Simulation summary

Calculations on cubic Laves phase PuRu2 with GGA-PBE yield a mean atomic volume of 18 Å3/atom. In experiments on it, the volume is 17.38 Å³/atom (diffraction).
With r²SCAN, we obtain for NpPd2Si2 (space group I4/mmm) a crystal density of 9.66 g/cm3, an energy relative to competing phases of -67 meV per atom, a cohesive energy (E_coh) of 5.22 eV/atom and an electronic density of states at the Fermi level N(E_F) of 0.56 per eV per atom.
With r2SCAN+U fit to orders, we obtain for perovskite KCoF3 (space group Pm-3m) a spin-wave bandwidth from exchange constants fitted to magnetic orderings of 33 meV, a Curie–Weiss temperature Θ_CW from exchange parameters fitted to magnetic orderings of -207 K, a magnon velocity v_m by energy-mapping analysis of 11.8 km/s and a MFA antiferromagnetic transition temperature T_N by energy-mapping analysis of 193 K. As measured, it has a Curie-Weiss temperature of -125 K.
Calculations on ScHBrCl (space group P6_3mc) with r2SCAN+rVV10 yield a magnetic moment per atom of 0.0 μB per atom.